Calculated properties

We ran PBEsol+DMFT on Fe4Ir4Mn4Al3Ga (P-43m) and found that its calculated E_g is 0.00 eV.
We ran WC on LaIrPtSi2 (P4/nmm) and found that its calculated E_g is 0.00 eV.
When the (11-20) face of La2LuScO6 (P3m1) (5.6 Å thick) is calculated with SOGGA, the calculated E_g is 2.59 eV.
We ran MS1 on the (010) face of KCN6O2 (P-1) (12.1 Å thick) and found that its calculated E_g is 3.65 eV.
When Mg4Cu5Zn (P4/mmm) is calculated with HSEsol, the calculated E_g is 0.00 eV.
We ran LDA on Zr2PdH2 (I4/mmm) and found that its calculated E_g is 0.00 eV.
When the (010) face of La3RuSn (P21/m) (7.2 Å thick) is calculated with PBEsol, the calculated E_g is 0.00 eV.
We ran HSE06 on the (010) face of Cd4S3Te (Cm) (10.6 Å thick) and found that its calculated E_g is 2.37 eV.
In experiments on PtSe2 (1T, P-3m1), the band gap is 0.62 eV (film, bilayer, scanning tunneling spectroscopy). We ran HSE06+D3(BJ) on 1T-PtSe2 (P-3m1) and found that its calculated E_g is 0.00 eV.
When Mg4SnTeSe4 (Cm) is calculated with PBEsol0, the calculated E_g is 2.82 eV.
We ran HSE06 on MgScGa (P-62m) and found that its calculated E_g is 0.00 eV.
We ran HSE06 on the (100) face of ScFeC2 (P4/nmm) (5.0 Å thick) and found that its calculated E_g is 0.00 eV.
We ran HSE06 on the (110) face of RuRhAl2 (Fm-3m) (6.3 Å thick) and found that its calculated E_g is 0.00 eV.
When MgZn3Se3Te (R3m) is calculated with HSE06, the calculated E_g is 1.63 eV.
We ran HSE12 on Cu2ZnSiO4 (C2/m) and found that its calculated E_g is 3.08 eV.
When the (110) face of Al2GeSe (I-42d) (10.1 Å thick) is calculated with HSE06, the calculated E_g is 1.10 eV.
We ran HSE06 on Ag2Cu2AlInGa2Se4Te4 (C2) and found that its calculated E_g is 1.24 eV.
We ran HSE06 on ZrMoN2 (P31m) and found that its calculated E_g is 0.32 eV.
We ran HSE06 on ZnSbTe2Cl (C2/m) and found that its calculated E_g is 1.29 eV.
We ran HSE06 on the (100) face of BaGaAl (P4/nmm) (11.1 Å thick) and found that its calculated E_g is 0.00 eV.
In experiments on SrMnO3 (4H hexagonal perovskite, P63/mmc), the band gap is 2.5 eV (film, UV-Vis transmission). When SrMnO3 (Pm-3m) is calculated with PBEsol, the calculated E_g is 0.00 eV.
We ran HISS on the (110) face of Pb3SnSe3Te (P4mm) (12.6 Å thick) and found that its calculated E_g is 0.88 eV.
We ran HSE06 on the (100) face of Hf2CrSi2 (P4/mbm) (12.8 Å thick) and found that its calculated E_g is 0.00 eV.
When the (100) surface of BaAl2Te4 (P4/nbm) (4.2 Å film) is calculated with HISS, the calculated E_g is 3.13 eV.
When the (11-20) face of Y2SSeH2 (P-3m1) (7.5 Å thick) is calculated with HISS, the calculated E_g is 3.27 eV.
We ran HSE06 on K2FeNiCl6 (C2) and found that its calculated E_g is 2.15 eV.
When the (110) surface of Hf2PdAu3 (P4mm) (7.4 Å film) is calculated with PBEsol, the calculated E_g is 0.00 eV.
We ran HSE03 on Zn2Sn2PSb3 (C2) and found that its calculated E_g is 0.46 eV.
When a 2D sheet of HfZr3Se8 (R-3m) (1-layer) is calculated with HSE06+D3, the calculated E_g is 1.18 eV.
When a 2D sheet of WMoSSe3 (Pm) (1-layer) is calculated with HSE06@PBE, the calculated E_g is 1.97 eV.
We ran PBEsol on La2GaN3 (C2/c) and found that its calculated E_g is 1.75 eV.
When the (100) face of Mg4MnSTe4 (I-4) (14.7 Å thick) is calculated with HSE06, the calculated E_g is 1.71 eV.